SCAN predicts that a (100)-oriented surface of YTaO4 (yttrium tantalate) (space group I-4m2, no. 119) (8.0 Å film) (remark: doubtful: it includes the strain energy of another functional's geometry) has a surface energy of 0.73 J/m2.

PW91 gives PdSe (palladium(II) selenide) (space group P63/mmc, no. 194) (remark: doubtful) a mean Fermi velocity of 4.643 10⁵ m/s.

WC gives AlInS3 (space group R3c, no. 161) a longitudinal speed of sound in a polycrystal of 5.889 km/s, a transverse speed of sound in a polycrystal of 3.127 km/s and an elastic Debye temperature of 385.8 K.

DFT-PBE predicts that a slab cut parallel to the (001) plane of Ti (titanium) (about 12 Å thick, with Ag for the outermost Ti) has a density of states within about 0.2 eV of the Fermi level of 1.159 states/eV per atom.

DFT-PBEsol gives Co2CuAl (space group C2/c, no. 15) a net moment of 0.52 μB/atom.

RPBE gives Li2PdPt2SN8 (space group C2/m, no. 12) (remark: doubtful: it includes the strain energy of another functional's geometry) an energy of mixing from Li2Pd3SN8 and Li2Pt3SN8 in the R-3m structure of -6.305 meV/atom.

MACE-MPA-0 (machine-learned potential) predicts that a (100)-oriented surface of ordered Cd0.2Hg0.8S (space group I-4m2, no. 119) (4.2 Å film) has a surface energy of 0.14 J/m2.

WC predicts that a (010)-oriented surface of CrVP2 (space group Imm2, no. 44) (4.7 Å film) (remark: doubtful) has a density of states within about 0.2 eV of the Fermi level of 1.337 states/eV per atom.

DFT-r2SCAN predicts that NaTaO3 (sodium tantalate) (space group R-3, no. 148) has an energy of formation of -2.87 eV/atom. In experiments on NaTaO3 (orthorhombic perovskite, Pnma), the formation enthalpy is -1378 kJ/mol (powder, 298 K, oxide melt solution calorimetry with thermochemical cycle).

r2SCAN+rVV10 gives a 2D sheet of SnSb2Te4 (space group R-3m, no. 166) (2 layers) a cleavage energy of 0.31 J/m2.

RPBE gives a (100)-oriented surface of ordered Zr0.5Ti0.5O2 (space group Pmma, no. 51) (5.8 Å film) (remark: doubtful: it includes the strain energy of another functional's geometry) a surface energy of 0.55 J/m2.

MACE-MPA-0 (machine-learned potential) gives Lu2AlGaO6 (space group R3) a shear modulus (Hill average) of 76.76 GPa, a Young's modulus (Hill average) of 196.7 GPa, a highest zone-centre vibration of the computed cell of 657.0 cm⁻¹ and an energy of mixing from LuAlO3 and LuGaO3 in the R3c structure of 7.687 meV/atom.